At the vdW-DF-cx level, In3Ga3As4Sb2 (space group P3m1) shows an atomic volume of 28.4 Å^3/atom.
According to r2SCAN+SOC, Sr2Ta2O7 (space group Cmcm) (under 15 GPa pressure) has an atomic volume of 12.6 Å^3/atom. Measurements on Sr2Ta2O7 (Cmc21) at ambient pressure find a volume of 13.84 Å³/atom (diffraction).
At the PBEsol level, PtIr (space group Pmmn) shows an atomic volume of 14.5 Å^3/atom.
At the PBEsol level, Sr2K2NiO2Se2 (space group I4/mmm) shows an atomic volume of 20.2 Å^3/atom.
At the HSE06 level, HgZn2In2O6 (space group R3m) shows an atomic volume of 13.6 Å^3/atom.
At the r2SCAN+SOC level, ordered CaS0.25Se0.75 (space group Pmmm) shows an atomic volume of 25.4 Å^3/atom.
At the r2SCAN level, Cu6TaVS8 (space group P-4m2) shows an atomic volume of 20.1 Å^3/atom.
At the MACE-MPA-0 (machine-learned potential) level, Heusler FeCo2Ge (space group Fm-3m) (+1.6% strain applied along the [111] axis) shows an atomic volume of 11.9 Å^3/atom.
According to HSE06, Ti2RhPtGa2 (space group P-6m2) has an atomic volume of 14.8 Å^3/atom.
At the PET-OMat-S (machine-learned potential) level, Ca2Au3Ga (space group Cm) shows an atomic volume of 22.4 Å^3/atom.
At the r2SCAN+rVV10 level, HgSc2Se2Te2 (space group C2) shows an atomic volume of 32.5 Å^3/atom.
According to r2SCAN, Ca3Fe2O5 (space group Immm) has an atomic volume of 12.4 Å^3/atom.
According to r2SCAN, Nb3Rh (space group Pm-3n) ((001) plane strained biaxially by +1.5%) has an atomic volume of 17.4 Å^3/atom. In the lab, unstrained Nb3Rh (Pm-3n) shows a volume of 16.73 Å³/atom (diffraction).
At the SOGGA11 level, WSe3 (space group Pm-3m) ((001) plane strained biaxially by +2.4%) shows an atomic volume of 31.4 Å^3/atom.
At the PBEsol level, CuReO4 (space group I-4) shows an atomic volume of 25.2 Å^3/atom.
According to LDA, NaIn2I3 (space group Immm) ((010) plane strained biaxially by -3%) has an atomic volume of 33.5 Å^3/atom.
According to vdW-DF2, KScC2O6 (space group R-3) has an atomic volume of 13.3 Å^3/atom.
At the MACE-MPA-0 (machine-learned potential) level, Nb5Ni (space group Cmmm) ((001) plane strained biaxially by +1%) shows an atomic volume of 17.2 Å^3/atom. In experiments on unstrained Nb5Ni (Fd-3m), the volume is 16.44 Å³/atom (diffraction).
According to PBEsol, W8NbMo (space group P-1) has an atomic volume of 15.8 Å^3/atom.
At the PBEsol level, EuOF (space group R-3m) shows an atomic volume of 13.8 Å^3/atom.
According to r2SCAN, Ra2YMoO6 (space group Fm-3m) has an atomic volume of 15.2 Å^3/atom.
At the rVV10 level, 1T-ZrS2 (space group P-3m1) shows an atomic volume of 23.1 Å^3/atom.
According to PBEsol, ScTiAg (space group P4/nmm) has an atomic volume of 18.6 Å^3/atom.
According to N12, BeZnSi2As4 (space group I-4) has an atomic volume of 19.6 Å^3/atom.
At the MACE-MPA-0+D3(BJ) (machine-learned potential) level, BaBi2O4 (space group C2/m) (under 1.5 GPa pressure) shows an atomic volume of 18.6 Å^3/atom.
According to SOGGA, Ba2Ag (space group P-3m1) has an atomic volume of 48.1 Å^3/atom.
According to r2SCAN, Nb3C2 (space group R-3c) has an atomic volume of 13.0 Å^3/atom.
According to r2SCAN, ordered Hg0.2Zn0.8S0.2Se0.8 (space group R3m) ((10-10) plane strained biaxially by -0.5%) has an atomic volume of 23.2 Å^3/atom.
At the LDA level, TiNiCuAl (space group P63mc) shows an atomic volume of 12.9 Å^3/atom.
According to AM05, K4Cu3Ag (space group Pmm2) has an atomic volume of 32.1 Å^3/atom.
At the PET-OMAD-S (machine-learned potential) level, pyrite-type PdSe2 (under 16 GPa pressure) shows an atomic volume of 17.1 Å^3/atom. Experimentally, PdSe2 (Pbca) at ambient pressure has a volume of 21.20 Å³/atom (diffraction).
According to PET-OMat-S (machine-learned potential), LaYGa2Al2 (space group P-3m1) has an atomic volume of 23.0 Å^3/atom.